Simulation summary

monoclinic Tl2Cr3O12 (space group C2/c)
functional: r²SCAN+U
cell volume per atom: 12.5 Å3/atom
measured: Tl2Cr3O12 (Pbcn): volume = 14.35 Å³/atom (293 K, diffraction)

tetragonal Mn4Fe3CuAs4 (space group P-42m)
functional: r²SCAN
cell volume per atom: 14.6 Å3/atom

Ba2TiO4 (space group P21/c)
functional: r²SCAN+U
cell volume per atom: 17.8 Å3/atom
measured: volume = 17.61 Å³/atom (diffraction)

tetragonal TaNb2Ni9 (space group I4/mmm)
functional: r²SCAN
cell volume per atom: 12.0 Å3/atom